Simulation summary

| Compound | Space group | System | measured | Functional | Result |
|---|---|---|---|---|---|
| BaSn2S5 | Pccn | on the r2SCAN+rVV10 structure | BaSn2S5 (orthorhombic): band gap = 2.35 eV (single crystal, approximate value) | HSE06 hybrid DFT | theoretical Eg 2.50 eV |
| ScPd | #221 | - | volume = 17.69 Å³/atom (diffraction) | rev-vdW-DF2 | V/N 17.8 Å³ per atom |